DFT results

mBJ gives monoclinic lead(II) chromate (P2_1/c) (with r2SCAN cell and atomic positions) a calculated least direct gap of 2.19 eV. As measured, it has a band gap of 2.3 eV.

PBE0 gives beta-GaS (P63/mmc) (on the r2SCAN+rVV10 structure) a calculated least direct gap of 3.43 eV. In the lab, it shows a smallest direct gap of 3.05 eV (hexagonal).

BLYP predicts that α-gallium(III) arsenate has a calculated least direct gap of 3.08 eV.

r2SCAN+rVV10, corrected for spin-orbit coupling gives cubic aluminium antimonide a calculated least direct gap of 1.89 eV. When it is measured, the smallest direct gap is 2.21 eV (298 K).

LAK gives Li2SO4·H2O (P21) (on the r2SCAN structure) a calculated least direct gap of 6.21 eV.

an optimally tuned hybrid predicts that rock-salt sodium fluoride (with r2SCAN cell and atomic positions) has a calculated least direct gap of 12.57 eV. Experiment gives it an optical gap of 10.71 eV.

HSE06 with spin-orbit coupling predicts that RbAg2SbS4 (P3221) (on the r2SCAN+rVV10 structure) has a calculated least direct gap of 1.84 eV.

HSE06+D3 predicts that demicheleite-(Br) (bismuth thiobromide) has a calculated least direct gap of 2.83 eV. Experiment gives BiSBr (Pnma) a smallest direct gap of 2.03 eV (film, photothermal deflection spectroscopy).

QSGW predicts that rhombohedral bismuth(III) iodide (geometry optimized at the r²SCAN+rVV10 level) has a calculated least direct gap of 3.93 eV. When it is measured, the smallest direct gap is 1.96 eV (single crystal, spectroscopic ellipsometry).

vdW-DF2 gives rhombohedral hexaboron monoxide (R-3m) a calculated least direct gap of 2.25 eV.

HSE06, corrected for spin-orbit coupling gives monoclinic LaSbS2Br2 (P2_1/c) a calculated least direct gap of 3.12 eV.

revPBE gives hexagonal terbium indate (P6_3cm) (remark: 4f levels left out) a calculated least direct gap of 2.16 eV.